Q: What does DFT-PBEsol give for InCo8Zr3 (space group P3m1) (ferromagnetic)?
A: The volume is 13.2 Å³/atom.

Q: What does r2SCAN-L give for Sc3AlO (space group Pm-3m)?
A: The volume is 16.6 Å³/atom.

Task: estimate the DFT-PBEsol result for Au2InSb (space group P21/m) (40% unlike-species pairs, P21/m ordering).
Answer: volume 21.4 Å³/atom

Q: What does MEAM (force field) give for Mn3Fe3Co2Ni2 (space group P4mm) (-1.5% biaxial strain in the (001) plane)?
A: The volume is 11.5 Å³/atom.

Task: estimate the DFT-PBEsol result for CdZnPd8Mg6 (space group Cmmm).
Answer: volume 15.4 Å³/atom

Task: estimate the DFT-PBEsol result for MoW6Al (space group P4/mmm).
Answer: volume 15.5 Å³/atom

Task: estimate the DFT (r2SCAN) result for L12 Pd3V (-1% (001) biaxial strain).
Answer: volume 14.5 Å³/atom
Experimentally, unstrained Pd3V (I4/mmm) has a volume of 14.34 Å³/atom (diffraction).

Q: What does DFT-PBEsol give for HfCoNiSi2 (space group Cccm) (+1.2% biaxial strain in the (001) plane)?
A: The volume is 13.3 Å³/atom.

Q: What does hybrid DFT (HSE06) give for Zr2NiPd (space group Pmc21)?
A: The volume is 17.8 Å³/atom.

Q: What does MACE-MPA-0 (machine-learned potential) give for Ag2Pd5As (space group I4/mmm) (-0.75% (110) biaxial strain) (remark: doubtful: it relaxed to a cell whose proportions differ from the given one's by over 8%)?
A: The volume is 16.0 Å³/atom.

Q: What does DFT (r2SCAN) give for Ag5V (space group P2/m) (under 6 GPa)?
A: The volume is 16.4 Å³/atom.

Q: What does rVV10 give for C12H36Br2P4Tc (space group I-42m) (under 2 GPa)?
A: The volume is 8.6 Å³/atom.

Q: What does DFT-PBEsol give for Ca3SiO5 (space group I4/mcm)?
A: The volume is 12.1 Å³/atom.
Measurements on Ca3SiO5 (Cm) find a volume of 13.36 Å³/atom (diffraction).

Task: estimate the hybrid DFT (HSE06) result for PtCoTi6 (space group I4/mmm) (+1% (001) biaxial strain).
Answer: volume 15.6 Å³/atom

Q: What does rev-vdW-DF2 give for Cd4Se3Te (space group P4/mmm)?
A: The volume is 24.5 Å³/atom.

Task: estimate the DFT (r2SCAN) result for SnCa6Sr6Si5 (space group P-6) (+1.5% (0001) biaxial strain).
Answer: volume 31.9 Å³/atom

Task: estimate the DFT-PBEsol result for InZnY2 (space group Amm2).
Answer: volume 24.6 Å³/atom

Q: What does PET-MAD-S 1.6 (machine-learned potential) give for Ir3Ca2As4 (space group P4mm)?
A: The volume is 19.0 Å³/atom.

Q: What does DFT-PBEsol give for Sn3HfO8 (space group P2)?
A: The volume is 12.0 Å³/atom.

Q: What does r2SCAN+rVV10+SOC give for Ge2SnSi3C6 (space group P1)?
A: The volume is 12.1 Å³/atom.

Q: What does DFT-PBEsol give for Cd3ZnTeSe3 (space group R3m)?
A: The volume is 28.1 Å³/atom.

Task: estimate the DFT (r2SCAN) result for AlSr2BaO4F (space group I4/mcm) (-1.6% (110) biaxial strain).
Answer: volume 14.5 Å³/atom

Q: What does SOGGA11 give for SnAgCu (space group R-3m)?
A: The volume is 20.6 Å³/atom.

Task: estimate the MACE-MPA-0 (machine-learned potential) result for Mn2CrGeS6 (space group R3) (+3% uniaxial strain along [0001]).
Answer: volume 18.3 Å³/atom

Q: What does DFT-PBEsol give for CuAu3Sc4 (space group P4/mmm) (+0.75% (001) biaxial strain)?
A: The volume is 18.5 Å³/atom.

Task: estimate the DFT (LDA) result for Mn2PdAuSb2 (space group P-4m2).
Answer: volume 19.6 Å³/atom

Q: What does r2SCAN-L give for AlO (space group Imm2)?
A: The volume is 14.5 Å³/atom.

Task: estimate the r2SCAN+rVV10 result for CCl3F3Si (space group C2/m) (under 1.5 GPa).
Answer: volume 18.1 Å³/atom
As measured, CCl3F3Si (C2/m) at ambient pressure has a volume of 21.24 Å³/atom (diffraction).

Q: What does DFT (LDA) give for B1 YN (-1.6% (110) biaxial strain)?
A: The volume is 13.7 Å³/atom.
When unstrained YN (Fm-3m) is measured, the volume is 14.65 Å³/atom (diffraction).

Task: estimate the DFT (r2SCAN) result for ZrAg2Rb2Se4 (space group C222).
Answer: volume 30.4 Å³/atom

Task: estimate the DFT-PBEsol result for MgAg2SiO4 (space group I-4).
Answer: volume 12.8 Å³/atom

Q: What does DFT-PBEsol give for YGe2 (space group I41/amd)?
A: The volume is 21.1 Å³/atom.